Calculated properties

According to PBEsol, LiNGeO (R-3) has an average volume per atom of 13 Å³/atom. According to vdW-DF2, Co4N (Pm-3m) (at 16 GPa) has an average volume per atom of 10 Å³/atom. According to r2SCAN, Cs2NaNF6 (Fm-3m) (at 9 GPa) has an average volume per atom of 14 Å³/atom. At the AM05 level, Au4Zn2Al (I4/mmm) (remark: doubtful: it relaxed to a cell whose proportions differ from the given one's by over 8%) shows an average volume per atom of 17 Å³/atom. According to HSE06, Ba2Pd6SiAs (R-3m) has an average volume per atom of 21 Å³/atom. At the PBEsol level, Ni2AgSn6 (C2/m) (biaxially strained by +1.5% in the (001) plane) shows an average volume per atom of 21 Å³/atom. When C5H11NO5 (Cc) at ambient pressure is measured, the volume is 8.36 Å³/atom (122 K, diffraction). According to HSE06+D3, C5H11NO5 (Cc) (at 6 GPa) has an average volume per atom of 7 Å³/atom. At the PET-OMat-S (machine-learned potential) level, Ti2NbCu12 (I4/m) (at 10 GPa) shows an average volume per atom of 12 Å³/atom. At the r2SCAN level, LaCu6As2 (P4/mmm) shows an average volume per atom of 16 Å³/atom. According to PET-MAD-S 1.6 (machine-learned potential), KLaAs (Imm2) (at 6 GPa) has an average volume per atom of 27 Å³/atom. At the MACE-MPA-0 (machine-learned potential) level, Ni3S (C2/m) shows an average volume per atom of 12 Å³/atom. At the PBEsol level, Zr2WRu3Si3 (Amm2) shows an average volume per atom of 15 Å³/atom.